DFT results

We ran PBEsol on Au₅Li (P4/mmm, no. 123) and found that its formation energy per atom is -0.17 eV atom⁻¹.
We ran GAM on RbZnAs (P6₃/mmc, no. 194) (remark: without LO-TO splitting) and found that its highest-frequency Γ mode without LO–TO splitting is 191 cm⁻¹.
When Cu₂Zn₃ (R3̄m, no. 166) is calculated with PBEsol, the atomic volume is 12.6 Å^3/atom.
We ran SCAN+rVV10 on ZrSn₂S₅Se (Cm, no. 8) and found that its m_e* is 0.91 m₀.
We ran LDA on ordered Cd₀.₅Mg₀.₅S₀.₂₅Se₀.₇₅ (Amm2, no. 38) and found that its m_e* is 0.13 m₀.
When Cd3ZnO4 (P-43m) (-0.5% biaxial strain in the (110) plane) is calculated with WC, the theoretical bandgap energy is 0.00 eV. Experiment gives unstrained Cd3ZnO4 (alloy, Fm-3m) an optical gap of 2.8 eV.
When BiSBr (P21/m) is calculated with r²SCAN+D3(BJ) (remark: without LO-TO splitting), the highest-frequency Γ mode without LO–TO splitting is 266 cm⁻¹. In the lab, BiSBr (Pnma) shows a highest zone-centre phonon of 287 cm⁻¹ (at room temperature, by Raman spectroscopy, on crystals).
When ordered Mg₀.₆Cd₀.₄O (R3̄m, no. 166) is calculated with MS0, the atomic volume is 10.9 Å^3/atom.